Simulation summary

tetragonal cadmium diphosphide, structure from r2SCAN relaxation / r²SCAN with independent particles and HSE06's gap, at 589 nm / real part of the refractive index 3.29 / birefringence magnitude 0.0977; vs measured: refractive index = 3.422 (single crystal, at 632.8 nm, in the basal plane, 293 K)